DFT results

SnPtS₂Te₂ (Cm, #8)
functional: PET-MAD-S 1.6 (machine-learned potential)
G_VRH: 19.99 GPa
isotropic Young's modulus in the Voigt–Reuss–Hill (VRH) scheme: 51.01 GPa

rock-salt GeSe (Fm3̄m, #225)
functional: GGA-PBEsol
G_VRH: 49.43 GPa
isotropic Young's modulus in the Voigt–Reuss–Hill (VRH) scheme: 118.9 GPa
C11: 187.4 GPa
C12: 6.23 GPa
C44: 32.16 GPa

Sn2Si3Ge5 (I-4m2)
functional: MACE-MPA-0 (machine-learned potential)
G_VRH: 26.08 GPa
isotropic Young's modulus in the Voigt–Reuss–Hill (VRH) scheme: 68.52 GPa
C11: 99.56 GPa
C12: 35.58 GPa
C13: 49.03 GPa
C33: 84.59 GPa

GaAlAsSb (P3m1, #156)
functional: GGA-PBEsol
G_VRH: 31.38 GPa
isotropic Young's modulus in the Voigt–Reuss–Hill (VRH) scheme: 79.76 GPa
C11: 100.5 GPa
C12: 39.12 GPa
C13: 28.74 GPa
C33: 129.1 GPa

Cu2AlGaO4 (P-3m1)
functional: GGA-PBEsol
G_VRH: 71.53 GPa
isotropic Young's modulus in the Voigt–Reuss–Hill (VRH) scheme: 189.2 GPa
C11: 271.5 GPa
C12: 85.09 GPa
C13: 105.8 GPa

Mg₃SeTe₂ (Imm2, #44)
functional: GGA-PBEsol
G_VRH: 12.72 GPa
isotropic Young's modulus in the Voigt–Reuss–Hill (VRH) scheme: 34.48 GPa

1T-HfS2 (P-3m1)
functional: PET-OMat-S+D3(BJ) (machine-learned potential)
G_VRH: 29.24 GPa
isotropic Young's modulus in the Voigt–Reuss–Hill (VRH) scheme: 71.28 GPa
C11: 138.9 GPa
C12: 29.70 GPa
C13: 10.23 GPa
C33: 51.52 GPa

ordered InP₀.₆As₀.₄ (Imm2, #44)
functional: PET-OMAD-S+D3(BJ) (machine-learned potential)
G_VRH: 28.66 GPa
isotropic Young's modulus in the Voigt–Reuss–Hill (VRH) scheme: 74.94 GPa
polycrystalline Poisson's ratio ν (Hill average): 0.308
empirically estimated Vickers hardness: 4.327 GPa
longitudinal sound speed in the polycrystalline material: 4.421 km s⁻¹
S-wave velocity of the polycrystalline material: 2.331 km s⁻¹

Co₂AgCu (P2/m, #10)
functional: EAM (force field)
G_VRH: 42.73 GPa
isotropic Young's modulus in the Voigt–Reuss–Hill (VRH) scheme: 116.4 GPa
polycrystalline Poisson's ratio ν (Hill average): 0.362
longitudinal sound speed in the polycrystalline material: 4.643 km s⁻¹
S-wave velocity of the polycrystalline material: 2.157 km s⁻¹
Debye temperature Θ_D from the average sound velocity: 307.0 K

CsY2CAs (P4mm)
functional: GGA-PBE
G_VRH: 10.89 GPa
isotropic Young's modulus in the Voigt–Reuss–Hill (VRH) scheme: 28.54 GPa
C11: 58.43 GPa
C12: 41.44 GPa
C13: 8.35 GPa

Ge
functional: rev-vdW-DF2
G_VRH: 40.80 GPa
isotropic Young's modulus in the Voigt–Reuss–Hill (VRH) scheme: 99.78 GPa
C11: 100.9 GPa
C12: 39.60 GPa
C44: 49.40 GPa
polycrystalline Poisson's ratio ν (Hill average): 0.223
measured: shear modulus 54.6 GPa, Young's modulus 133 GPa (single crystal, 298 K, whisker, along its axis), C11 128.5 GPa (single crystal, 298 K, adiabatic), C12 48.8 GPa (single crystal, 298 K), C44 67.1 GPa (single crystal, 298 K), Poisson's ratio 0.28

Hg2SeTe (P3m1)
functional: Stillinger-Weber (force field)
G_VRH: 16.06 GPa
isotropic Young's modulus in the Voigt–Reuss–Hill (VRH) scheme: 43.20 GPa
C11: 68.78 GPa
C12: 36.81 GPa
C13: 33.33 GPa
C33: 72.72 GPa

CdHg₂Se₃ (Imm2, #44)
functional: MACE-MPA-0 (machine-learned potential)
G_VRH: 12.96 GPa
isotropic Young's modulus in the Voigt–Reuss–Hill (VRH) scheme: 35.01 GPa
polycrystalline Poisson's ratio ν (Hill average): 0.350
longitudinal sound speed in the polycrystalline material: 2.891 km s⁻¹
S-wave velocity of the polycrystalline material: 1.387 km s⁻¹
Debye temperature Θ_D from the average sound velocity: 148.1 K

In₅AlSb₂As₄ (Pmm2, #25)
functional: SevenNet-l3i5 (machine-learned potential)
G_VRH: 19.21 GPa
isotropic Young's modulus in the Voigt–Reuss–Hill (VRH) scheme: 50.70 GPa
polycrystalline Poisson's ratio ν (Hill average): 0.320
empirically estimated Vickers hardness: 2.900 GPa
longitudinal sound speed in the polycrystalline material: 3.751 km s⁻¹
S-wave velocity of the polycrystalline material: 1.931 km s⁻¹

Mg3ZnO4 (P4/mmm)
functional: SevenNet-l3i5 (machine-learned potential)
G_VRH: 89.24 GPa
isotropic Young's modulus in the Voigt–Reuss–Hill (VRH) scheme: 222.9 GPa
total energy with respect to the R3̄m structure: -2.45 meV atom⁻¹
polycrystalline Poisson's ratio ν (Hill average): 0.249
longitudinal sound speed in the polycrystalline material: 7.891 km s⁻¹
S-wave velocity of the polycrystalline material: 4.562 km s⁻¹

GaB₂As₂Sb (P3m1, #156)
functional: DFT-LDA
G_VRH: 73.63 GPa
isotropic Young's modulus in the Voigt–Reuss–Hill (VRH) scheme: 177.9 GPa
C11: 202.8 GPa
C12: 50.70 GPa
C13: 42.36 GPa

tetragonal BiOI (P4/nmm, #129)
functional: CHGNet 0.3.0+D3(BJ) (machine-learned potential)
G_VRH: 10.90 GPa
isotropic Young's modulus in the Voigt–Reuss–Hill (VRH) scheme: 29.74 GPa
C11: 65.22 GPa
C12: 38.02 GPa
C13: 25.91 GPa
C33: 38.76 GPa

Na₂PdC₂ (P3̄m1, #164)
functional: PET-OMAD-S (machine-learned potential)
G_VRH: 21.86 GPa
isotropic Young's modulus in the Voigt–Reuss–Hill (VRH) scheme: 57.07 GPa
C11: 48.20 GPa
C12: 21.73 GPa
C13: 16.64 GPa
C33: 365.4 GPa

Au
functional: SevenNet-l3i5 (machine-learned potential)
G_VRH: 9.84 GPa
isotropic Young's modulus in the Voigt–Reuss–Hill (VRH) scheme: 28.83 GPa
C11: 154.1 GPa
C12: 131.4 GPa
C44: 8.94 GPa
polycrystalline Poisson's ratio ν (Hill average): 0.465
measured: shear modulus 28.2 GPa (polycrystal), Young's modulus 74.5 GPa (polycrystal, cast), C11 190 GPa (fcc, 298 K), C12 162.98 GPa (single crystal, 296.5 K), C44 42 GPa (fcc, 298 K), Poisson's ratio 0.4269 (cubic, 298 K)

Cd3HgS4 (P-43m)
functional: PET-OMAD-S (machine-learned potential)
G_VRH: 16.53 GPa
isotropic Young's modulus in the Voigt–Reuss–Hill (VRH) scheme: 45.40 GPa
C11: 71.66 GPa
C12: 53.72 GPa
C44: 24.87 GPa
polycrystalline Poisson's ratio ν (Hill average): 0.373

zinc-blende GaN (F4̄3m, #216)
functional: GGA-PBE
G_VRH: 103.3 GPa
isotropic Young's modulus in the Voigt–Reuss–Hill (VRH) scheme: 257.8 GPa
E − E_WZ: 5.10 meV atom⁻¹
polycrystalline Poisson's ratio ν (Hill average): 0.248
empirically estimated Vickers hardness: 15.59 GPa
measured: Knoop hardness 1830 kgf/mm², or 17.95 GPa (zincblende); GaN (F-43m): Young's modulus 293 GPa (film, Berkovich nanoindentation); GaN (P63mc): shear modulus 123 GPa (isotropic average of measured elastic constants), Poisson's ratio 0.255 (isotropic average of measured elastic constants)

SnSi₂Ge₃ (P3m1, #156)
functional: PET-OMat-S (machine-learned potential)
G_VRH: 38.86 GPa
isotropic Young's modulus in the Voigt–Reuss–Hill (VRH) scheme: 95.63 GPa
C11: 113.8 GPa
C12: 31.99 GPa
C13: 28.07 GPa
C33: 129.1 GPa

ordered Nb₀.₅Ta₀.₅Al₅ (P312, #149)
functional: PET-OMat-S (machine-learned potential)
G_VRH: 77.13 GPa
isotropic Young's modulus in the Voigt–Reuss–Hill (VRH) scheme: 186.4 GPa
C11: 190.7 GPa
C12: 53.91 GPa
C13: 64.85 GPa
C33: 212.8 GPa

rock-salt RbF
functional: MACE-MPA-0 (machine-learned potential)
G_VRH: 12.81 GPa
isotropic Young's modulus in the Voigt–Reuss–Hill (VRH) scheme: 32.44 GPa
C11: 49.12 GPa
C12: 10.17 GPa
C44: 9.62 GPa
polycrystalline Poisson's ratio ν (Hill average): 0.267
measured: shear modulus 12.84 GPa (rock salt, 295 K, Hill average of single-crystal constants, ultrasonic pulse), Young's modulus 33.35 GPa (NaCl structure, polycrystal, 298 K, Voigt-Reuss-Hill average of single-crystal constants, from single-crystal elastic constants), C11 55.25 GPa (NaCl structure, single crystal, 298 K, adiabatic, ultrasonic), C12 13.95 GPa (300 K), C44 9.25 GPa (300 K), Poisson's ratio 0.299 (NaCl structure, polycrystal, 298 K, Voigt-Reuss-Hill average of single-crystal constants, from single-crystal elastic constants)